Computed values

Task: estimate the r2SCAN+D3(BJ) result for a 2D slab of silicon phosphide.
Answer: valence band maximum below the vacuum level 6.11 eV

Task: estimate the DFT (PBEsol) result for CaN<sub>2</sub>Sn [I-42d].
Answer: theoretical max. energy gap near E<sub>F</sub> 1.283 eV and theoretical E<sub>gap</sub> (HOMO-LUMO) 1.283 eV
Experimentally, CaN2Sn (R-3m) has a band gap of 2.3 eV (UV-vis diffuse reflectance).

Task: estimate the r2SCAN meta-GGA result for In<sub>3</sub>O<sub>2</sub>Sr<sub>7</sub> [P2/m].
Answer: density of states N(E) averaged over approximately E<sub>F</sub> ± 0.4 eV 0.417 states/eV per atom

Task: estimate the DFT (PBEsol) result for Hg<sub>3</sub>S<sub>4</sub>Sn [P-43m].
Answer: volume per atom 27.1 Å^3/atom

Q: What does r2SCAN+D3(BJ) give for a 2D slab of Bi<sub>2</sub>SSe<sub>2</sub> [R3m] (1 monolayer)?
A: The cleavage energy is 0.32 J/m2.

Task: estimate the vdW-DF-cx result for a (0001)-oriented tin sesquiselenide surface [R-3c] (t<sub>film</sub> = 6.5 Å).
Answer: theoretical band-gap energy 0.68 eV

Task: estimate the HSE06 hybrid DFT result for AlGa<sub>2</sub>In<sub>2</sub>N<sub>7</sub>Sc<sub>2</sub> [Cm] (remark: doubtful: the cell and its end members may not have kept one structure).
Answer: mixing energy relative to Sc<sub>2</sub>In<sub>2</sub>Ga<sub>3</sub>N<sub>7</sub> and Sc<sub>2</sub>In<sub>2</sub>Al<sub>3</sub>N<sub>7</sub> in the Cm structure 1.737 meV atom⁻¹

Q: What does r2SCAN meta-GGA give for the neutral N interstitial in C<sub>5</sub>HfTa<sub>5</sub> [C2/m] (33-atom host supercell)?
A: The density of states N(E) averaged over approximately E<sub>F</sub> ± 0.4 eV is 0.292 states/eV per atom.

Task: estimate the HSE06+D3(BJ) result for a 2D slab of triclinic ordered ReS0.5Se0.5Te [P-1] (1L) (remark: doubtful: it includes the strain energy of another functional's geometry).
Answer: ΔH<sub>f</sub> -0.24 eV per atom

Q: What does DFT (PBEsol) give for neutral Mn on the Ge site in Ba<sub>3</sub>Ge<sub>2</sub>MnO<sub>8</sub> [P-3m1] (28-atom supercell, referenced to the pure elements)?
A: The defect formation enthalpy ΔH<sub>f</sub> is 0.67 eV.

Task: estimate the HSE06 hybrid DFT result for a (110)-oriented zinc cyanamide surface [I-42d] (t<sub>film</sub> = 9.3 Å).
Answer: surface formation energy 0.34 J/m2

Q: What does r2SCAN meta-GGA give for a (110)-oriented HfNi<sub>8</sub> surface [I4/mmm] (t<sub>film</sub> = 10.7 Å) (remark: doubtful)?
A: The vacuum work function is 4.65 eV.

Q: What does DFT (PBEsol) give for a Si-for-Al substitution in Al<sub>2</sub>HfPd<sub>4</sub>Ti [P-6m2] (substitution level 1/8)?
A: The density of states N(E) averaged over approximately E<sub>F</sub> ± 0.4 eV is 0.573 states/eV per atom.

Q: What does r2SCAN meta-GGA give for the (10-10) surface of Hf2Mn3Ge [P63/mmc] (8.5 Å film)?
A: The theoretical band-gap energy is 0.00 eV.

Task: estimate the PET-OMat-S (machine-learned potential) result for Ag<sub>10</sub>AsPZn<sub>2</sub> [I4/mmm].
Answer: volume per atom 18.4 Å^3/atom

Q: What does MACE-MPA-0 (machine-learned potential) give for a neutral Pd vacancy (site 2 of 5) in Pd<sub>12</sub>Ti<sub>3</sub>Zr [P4/mmm] (32-atom supercell, referenced to the pure elements)?
A: The defect formation enthalpy ΔH<sub>f</sub> is 2.21 eV.

Task: estimate the r2SCAN+rVV10 result for CGaMnMo [P-3m1].
Answer: magnetization M 0.60 μB/atom

Q: What does DFT-LDA give for a neutral Sb interstitial in AsLaSbY [R3m] (28-atom supercell, referenced to the pure elements) (remark: doubtful: it includes the strain energy of another functional's geometry)?
A: The defect formation enthalpy ΔH<sub>f</sub> is 1.64 eV.

Q: What does r2SCAN meta-GGA give for GaMoRh<sub>6</sub> [P4/mmm]?
A: The density of states N(E) averaged over approximately E<sub>F</sub> ± 0.4 eV is 0.677 states/eV per atom, the arithmetic mean of the Voigt and Reuss shear moduli is 135.5 GPa, the E<sub>VRH</sub> is 347.2 GPa, the C<sub>11</sub> is 473.6 GPa, the C<sub>12</sub> is 114.2 GPa and the C<sub>13</sub> is 199.2 GPa.

Q: What does HSEsol give for Na2MgIrO4 [P2/m]?
A: The density of states N(E) averaged over approximately E<sub>F</sub> ± 0.4 eV is 0.014 states/eV per atom and the maximum local spin moment is 0.563 Bohr magnetons.

Q: What does HSE06 hybrid DFT give for BaGa<sub>4</sub>Mg [P6/mmm] (remark: doubtful: it includes the strain energy of another functional's geometry)?
A: The ΔH<sub>f</sub> is -0.36 eV per atom.

Q: What does r2SCAN meta-GGA give for a (001)-oriented Mo<sub>4</sub>V surface [C2/m] (t<sub>film</sub> = 8.0 Å)?
A: The density of states N(E) averaged over approximately E<sub>F</sub> ± 0.2 eV is 0.752 states/eV per atom.

Task: estimate the HSE06 hybrid DFT result for neutral Al on the In site (site 4 of 4) in AlIn<sub>4</sub>PSb<sub>4</sub> [Cm] (30-atom host supercell).
Answer: theoretical max. energy gap near E<sub>F</sub> 0.680 eV and theoretical E<sub>gap</sub> (HOMO-LUMO) 0.680 eV

Q: What does HSE06 hybrid DFT give for calcium molybdate [P4/nbm]?
A: The ΔH<sub>f</sub> is -2.54 eV per atom.
In experiments on CaMoO4 (I41/a), the formation enthalpy is -1546.8 kJ/mol (298 K).

Task: estimate the DFT (PBEsol) result for Hg<sub>5</sub>S<sub>2</sub>Se<sub>2</sub>Te [I-4m2].
Answer: lowest optical-branch frequency at the BZ center (negative for an imaginary mode) 12.15 cm⁻¹

Task: estimate the optB88-vdW result for Sr4RhAg [C2/c].
Answer: density of states N(E) averaged over approximately E<sub>F</sub> ± 0.4 eV 0.579 states/eV per atom

Q: What does HSE06 hybrid DFT give for a Re-for-Mg substitution in α-magnesium sesquicarbide (6.25% Re doping)?
A: The theoretical max. energy gap near E<sub>F</sub> is 0.734 eV, the theoretical E<sub>gap</sub> (HOMO-LUMO) is 0.734 eV, the M<sub>tot</sub> per cell is 1 Bohr magnetons and the maximum local spin moment is 0.404 Bohr magnetons.

Q: What does DFT (PBEsol) give for Ag<sub>2</sub>AuS<sub>2</sub> [I4/mmm]?
A: The ΔH<sub>f</sub> is -0.03 eV per atom.

Q: What does RS-DDH give for C<sub>3</sub>N<sub>6</sub>Y<sub>2</sub> [C2/m]?
A: The theoretical max. energy gap near E<sub>F</sub> is 4.193 eV and the theoretical E<sub>gap</sub> (HOMO-LUMO) is 4.193 eV.

Task: estimate the optPBE-vdW result for HfNi<sub>2</sub>Si<sub>2</sub>Ti [Amm2].
Answer: volume per atom 14.8 Å^3/atom

Task: estimate the r2SCAN meta-GGA result for a neutral As interstitial in As<sub>4</sub>Pa<sub>3</sub> [I-43d] (28-atom host supercell).
Answer: density of states N(E) averaged over approximately E<sub>F</sub> ± 0.4 eV 1.410 states/eV per atom

Task: estimate the DFT (PBEsol) result for the (110) surface of MgPd2Sb [Fm-3m] (9.1 Å film) (remark: doubtful).
Answer: density of states N(E) averaged over approximately E<sub>F</sub> ± 0.2 eV 0.340 states/eV per atom